BiRuPb2O6, thin film exposing the (001) face, roughly 8 angstroms thick, using the ordered phase's crystallographic axes, outermost lead atoms replaced by strontium / DFT-HSE06 / magnetic moment 0.30 μB per atom
Pd3PtGe2 (C2/c), Sb substituting for Ge, 1 in 8 / DFT-PBEsol / energy of substitution 0.50 eV
elpasolite-type K2LiFeF6 (Fm-3m) / PBEsol+U / max. atomic spin moment ms 4.267 μB
Cu2GeSe3 (Cmc21) / HISS / computed minimum direct band gap 1.318 eV; vs experiment: Cu2GeSe3 (Imm2): band gap 0.78 eV
eta2-CuAl / OFR2 / N(E) within ~0.4 eV of EF 0.213 states/eV per atom
ZrTi4 (I4/m) / DFT-r2SCAN / N(E) within ~0.2 eV of EF 1.347 states/eV per atom
A15 W3Si, Al_Si, 1 in every 8 substituted / DFT-r2SCAN / energy of substitution -0.23 eV
(010) RbC surface (Pnma), t_film = 9.4 Å / DFT-r2SCAN / conduction band minimum below the vacuum level 0.41 eV
Zn2Pb3S5 (Cm), neutral V_Pb (site 3 of 3), 30-atom simulation cell, with respect to the elemental phases / PET-OMat-S (machine-learned potential) / formation enthalpy 2.16 eV
Au6Mg (P4/mmm), Li_Au (8-fold site), 1 in every 24 substituted / DFT-PBEsol / N(E) within ~0.4 eV of EF 0.275 states/eV per atom
L12 Rh3V, La_V, 1 in every 8 substituted / PET-OMAD-S (machine-learned potential) / energy of substitution 1.41 eV
RbKMgH4 (I4mm) / r²SCAN+rVV10 (remark: doubtful) / hole conductivity effective mass (directional harmonic mean) 1.521 mₑ
Cr2Ta4C3 (P3m1), neutral V_Cr (site 1 of 2), 36-atom simulation cell, with respect to the elemental phases / DFT-HSE06 (remark: doubtful: it includes the strain energy of another functional's geometry) / formation enthalpy 2.59 eV
Lu2MnSe4 (I41/amd), Hf substituting for Lu, 1 in 8 / DFT-r2SCAN (remark: doubtful: the moment doesn't fit the electron count, so bands are partly filled on this k-mesh) / total magnetization of the cell 20.56 μB / max. atomic spin moment ms 4.377 μB
(11-20) CrCsTe2 surface (R-3m), t_film = 8.3 Å / DFT-r2SCAN / mean nearest-neighbour distance 2.969 angstrom / film thickness t from the outermost nuclear positions 7.569 angstrom / minimum interatomic distance 2.640 angstrom
Mg3ZnO4 (R3m), N substituting for O (site 1 of 8), 12.5% N / DFT-HSE06 / computed largest gap near EF 3.104 eV / computed E_LUMO − E_HOMO 0.000 eV